At the DFT-PBEsol level, Li2W2O7 in P-1 (+2% biaxial strain in the (001) plane) (remark: doubtful: two programs disagree under PBEsol) shows a directionally averaged hole effective mass (harmonic mean) of 4.897 m_e.
At the DFT-PBEsol level, the strontium bismuth oxide Sr₃Bi₂O₈ in R3̄m, #166 (in the Sr₃V₂O₈ lattice) shows a directionally averaged hole effective mass (harmonic mean) of 0.519 m_e.
At the DFT-PBEsol level, β-Fe₂PO₅ in I4₁/amd, #141 (uniaxial [110] strain of +1%) shows a D(E) averaged from about 0.4 eV below to about 0.4 eV above EF of 0.533 states/eV per atom, a maximum spin magnetic moment on a single atom of 3.540 μB, a total energy per atom referenced to zero strain of 0.655 meV per atom and a σ (uniaxial, tension positive) of 1.831 GPa. When unstrained Fe2PO5 (Pnma) is measured, the ordered moment is 4.22 μB (for Fe, the larger of two iron sites, at 12.1 K).
At the PET-OMAD-S (machine-learned potential) level, Al₂SbI in P6̄m2, #187 (remark: doubtful: it includes the strain energy of another functional's geometry) shows an E_form of 0.19 eV per atom.
At the DFT-PBEsol level, orthorhombic NiSi in Pnma, #62 ((001) biaxial strain, ε∥ = +1.6%, ε⊥ = 0) (remark: doubtful: the k-mesh, or the interpolation on it, may be too coarse) shows a D(E) averaged from about 0.2 eV below to about 0.2 eV above EF of 0.269 states/eV per atom.
According to DFT-PBE, the Zr-Nb compound ZrNb₃ in P2/m, #10 has a D(E) averaged from about 0.2 eV below to about 0.2 eV above EF of 1.518 states/eV per atom and a mean carrier speed at the Fermi energy of 3.520 10⁵ m/s.
According to DFT-PBEsol, Ge3Si5 in P3m1 (-1% biaxial strain in the (0001) plane) has a volume per atom of 20.7 Å^3/atom.
According to SCAN, Al₂PAs in R3m, #160 has a directionally averaged hole effective mass (harmonic mean) of 0.296 m_e.